Calculated properties

RhAu2Zn3 (#123) by PET-OMat-S (machine-learned potential) → cell volume per atom 15 Å3/atom
IrAlO4 (#14) by r²SCAN → cell volume per atom 10 Å3/atom
Sc6Mn3Al2GaC3 (#12) by PET-OMat-S (machine-learned potential) → cell volume per atom 15 Å3/atom
Ru2PtNiAl4 (#166) by r2SCAN+rVV10 → cell volume per atom 13 Å3/atom
VPt3 (#194) by MEAM (force field) → cell volume per atom 14 Å3/atom [measured: VPt3 (Pm-3m): volume = 14.49 Å³/atom (diffraction)]
NbV2W9 (Immm) by HSE → cell volume per atom 15 Å3/atom
MnPd5Ni6 (Pmm2) by MACE-MPA-0 (machine-learned potential) → cell volume per atom 13 Å3/atom
Co4P4Te3Se (#7) by HSE → cell volume per atom 16 Å3/atom
ScGaAl2O6 (#164) by PET-MAD-S 1.6 (machine-learned potential) → cell volume per atom 10 Å3/atom
Hg4SeSTe2 (#5) by GGA-PBEsol → cell volume per atom 31 Å3/atom
CaYC4 (P4/nmm) by GGA-PBEsol → cell volume per atom 14 Å3/atom
ordered Sn0.25Si0.75 (#59) by r²SCAN → cell volume per atom 23 Å3/atom